{"compound": "rhombohedral Cd₇S₅Se₂", "space_group": "R3m", "method": "MACE-MPA-0 (machine-learned potential)", "V/N [Å3/atom]": 27.4}
{"compound": "K2TaNbO6", "space_group": "R3m", "system": "+4.5% biaxial strain in the (0001) plane, other dimensions held", "method": "DFT-PBE", "effective mass of electrons [m_e]": 1.69}
{"compound": "Ni4N", "space_group": "Pm-3m", "system": "-0.5% biaxial strain in the (110) plane", "method": "DFT-PBEsol", "calculated density [g/cm³]": 8.342, "avg. NN distance rNN [Å]": 1.985, "shortest Ni–neighbor distance in the first coordination shell [Å]": 1.829, "d_max from Ni to its first coordination shell [Å]": 2.616, "out-of-plane strain normal to (110) [%]": 0.591}
{"compound": "chalcopyrite ZnGeAs2", "space_group": "I-42d", "method": "DFT (r2SCAN)", "V/N [Å3/atom]": 22.5, "lab value": "volume 22.40 Å³/atom (diffraction)"}